Calculated properties

| formula | space group | theory | result | experiment |
|---|---|---|---|---|
| B3O3N | R32 | HSE | theoretical smallest valence-to-conduction band separation at the same k-point 5.99 eV | - |
| strontium zirconium niobium nitride SrZr2NbN5 | P21/c | r²SCAN | theoretical smallest valence-to-conduction band separation at the same k-point 0.99 eV | - |
| ordered In0.4Ga0.6N | P21 | r²SCAN | theoretical smallest valence-to-conduction band separation at the same k-point 1.20 eV | In0.4Ga0.6N (alloy, P63mc): band gap 2.05 eV (film, optical transmission) |
| ruthenium tungsten oxide RuWO4 | I41md | r2SCAN+U | theoretical smallest valence-to-conduction band separation at the same k-point 0.72 eV | - |
| sodium silver fluoride NaAg2F6 | C2/c | HSE | theoretical smallest valence-to-conduction band separation at the same k-point 1.27 eV | - |
| GdIBr | R3m | r²SCAN | theoretical smallest valence-to-conduction band separation at the same k-point 1.24 eV | - |
| calcium iron tantalum nitride Ca2Fe2TaN5 | P21 | HSE | theoretical smallest valence-to-conduction band separation at the same k-point 2.70 eV; mass per unit volume 5.20 g/cc | - |
| MgAlBO4 | Pnma | HSE | theoretical smallest valence-to-conduction band separation at the same k-point 8.38 eV | - |
| Cs3NiO2 | P42/mnm | HSE | theoretical smallest valence-to-conduction band separation at the same k-point 2.47 eV | - |
| BiRuO4 | P21/c | HSE | theoretical smallest valence-to-conduction band separation at the same k-point 1.45 eV | - |
| NaAlTe2 | C2/m | HSE | theoretical smallest valence-to-conduction band separation at the same k-point 2.93 eV; theoretical Eg (with SOC) 2.74 eV | - |
| MgZn2GaN3 | R3m | HSE | theoretical smallest valence-to-conduction band separation at the same k-point 1.28 eV | - |
| K8Pb2O7(O2) | P1 | HSE | theoretical smallest valence-to-conduction band separation at the same k-point 2.66 eV; theoretical Eg (with SOC) 2.68 eV | - |
| MoB2O6 | P1 | HSE | theoretical smallest valence-to-conduction band separation at the same k-point 4.54 eV | - |
| calcium beryllium nitride CaBe2N2 | I4/mcm | HSE | theoretical smallest valence-to-conduction band separation at the same k-point 3.79 eV | - |
| K2Si2O5·3H2O | R32 | HSE | theoretical smallest valence-to-conduction band separation at the same k-point 6.33 eV | - |
| K4Ti2NH2OF15 | P1 | HSE | theoretical smallest valence-to-conduction band separation at the same k-point 4.88 eV | - |
| YAlB2O6 | C2/c | r2SCAN0 | theoretical smallest valence-to-conduction band separation at the same k-point 9.07 eV; mass per unit volume 4.58 g/cc; decomposition energy (negative if stable) 47 meV per atom | - |
| P2Se3 | P21/c | HSE | theoretical smallest valence-to-conduction band separation at the same k-point 2.63 eV | - |
| Li2FeF4 | Pbam | r2SCANh | theoretical smallest valence-to-conduction band separation at the same k-point 2.87 eV; mass per unit volume 3.27 g/cc; decomposition energy (negative if stable) 33 meV per atom | - |
| Y2ZnGeO6 | P21/c | r²SCAN | theoretical smallest valence-to-conduction band separation at the same k-point 2.98 eV | - |
| NaCaNbSiO6 | R3 | HSE | theoretical smallest valence-to-conduction band separation at the same k-point 4.46 eV | - |
| Ruddlesden-Popper Ca2MnO4 | I41/acd | r2SCAN+U | theoretical smallest valence-to-conduction band separation at the same k-point 1.62 eV | - |
| WO3 | P-421c | HSE | theoretical smallest valence-to-conduction band separation at the same k-point 2.86 eV; theoretical Eg (with SOC) 2.79 eV | WO3 (P21/c): smallest direct gap 3.5 eV (direct optical gap, photoelectrochemical), band gap 2.8 eV (n-type) |
| BeP2N4 | I-42d | HSE | theoretical smallest valence-to-conduction band separation at the same k-point 5.29 eV; mass per unit volume 3.56 g/cc; decomposition energy (negative if stable) 133 meV per atom | - |
| ScAs3Se6 | C2/m | r2SCAN+rVV10 | theoretical smallest valence-to-conduction band separation at the same k-point 0.78 eV | - |
| Cu5GaO4 | C2 | r²SCAN | theoretical smallest valence-to-conduction band separation at the same k-point 0.83 eV | - |
| ordered Mg0.5Zn0.5O | P3m1 | HSE | theoretical smallest valence-to-conduction band separation at the same k-point 3.54 eV | Mg0.5Zn0.5O (alloy, P63mc): band gap 4.5 eV (film) |
| cesium cerium fluoride Cs2CeF6 | Cmcm | HSE | theoretical smallest valence-to-conduction band separation at the same k-point 4.59 eV | - |
| potassium sodium manganese hydride K2NaMnH6 | Fm-3m | r²SCAN | theoretical smallest valence-to-conduction band separation at the same k-point 0.77 eV | - |
| magnesium platinum fluoride MgPtF5 | P1 | HSE | theoretical smallest valence-to-conduction band separation at the same k-point 2.35 eV | - |
| Ti2GeO5 | P21/c | r2SCAN+U | theoretical smallest valence-to-conduction band separation at the same k-point 2.03 eV | - |